formula & space group & functional & cell volume per atom [Å^3/atom] & expt. \\
\hline
wurtzite HgTe & P6$_3$mc & PET-MAD-S 1.6 (machine-learned potential) & 35.6 & HgTe (F-43m): volume = 33.50 Å³/atom (diffraction) \\
Bi2 La1 Se4 Y1 & P4/mmm & DFT-PBE & 28.6 & - \\
As1 Ga1 In1 P1 & R3m & MACE-MPA-0 (machine-learned potential) & 25.2 & - \\
F5 Mg1 V1 & C2/c & MACE-MPA-0 (machine-learned potential) & 12.9 & - \\
Ag1 Br2 Cu1 & P$\bar{4}$m2 & vdW-DF-cx & 26.0 & - \\
HfO2 & P42/nmc & PW91 & 11.3 & HfO2 (P21/c): volume = 11.53 Å³/atom (diffraction) \\
Al2 Ga1 In5 N8 & Pm & MACE-MPA-0 (machine-learned potential) & 14.0 & - \\
Hf1 O8 Ti3 & C222 & DFT-PBE & 12.3 & - \\
Ni3 O8 Si1 Ti1 Zn1 & R3m & CHGNet 0.3.0 (machine-learned potential) & 10.3 & - \\
defect chalcopyrite CdAl$_2$Te$_4$ & - & DFT-PBE & 33.7 & - \\
Zn6SeSTe4 & C2 & DFT-PBEsol & 25.4 & - \\
Pb1 Se1 & Cmcm & rev-vdW-DF2 & 28.7 & Pb1 Se1 (Fm-3m): volume = 28.71 Å³/atom (diffraction) \\
In1 N3 Sc1 Y1 & Pmmm & DFT-PBEsol & 12.7 & - \\
3C-GeC & - & PET-OMat-S (machine-learned potential) & 12.2 & - \\
orthorhombic tridymite (SiO$_2$) & C222$_1$ & MACE-MPA-0 (machine-learned potential) & 15.8 & volume = 15.08 Å³/atom (diffraction) \\
Al2 As3 Ga2 Sb1 & Pmm2 & DFT-PBEsol & 24.3 & - \\
LaSn2 & Cmmm & DFT-PBEsol & 27.8 & - \\
B2 N1 P1 & R3m & PET-OMat-S (machine-learned potential) & 8.8 & - \\
C2 Ta1 Y1 & R$\bar{3}$m & PET-OMat-S (machine-learned potential) & 13.2 & - \\
Pb4 S3 Te1 & Pm$\bar{3}$m & PET-OMat-S (machine-learned potential) & 29.4 & - \\
L12 Pd$_3$Fe & Pm$\bar{3}$m & SevenNet-l3i5 (machine-learned potential) & 14.8 & - \\
WMoO6 & Pm & rev-vdW-DF2 & 12.7 & - \\
NaBiO2 & C2/c & revPBE & 16.5 & volume = 15.60 Å³/atom (diffraction) \\
B2 Ba2 Ca1 O6 & C2/m & MACE-MPA-0 (machine-learned potential) & 14.5 & volume = 13.76 Å³/atom (diffraction) \\